Computed values

At the r²SCAN level, tetragonal barium tungstate (+3% biaxial strain in the (001) plane, other dimensions held) shows a lowest zone-center optical phonon frequency (negative if imaginary) of 65.29 cm-1, a direction-averaged optical dielectric constant of 3.145, a directionally averaged long-wavelength refractive index of 1.773 and a birefringence n_∥ − n_⊥ relative to the optic axis of -0.001. Experiment gives unstrained BaWO4 (I41/a) a refractive index of 1.84.
At the HSE level, SSe₅Zn₆ in P3m1, no. 156 shows a calculated band gap of 2.50 eV.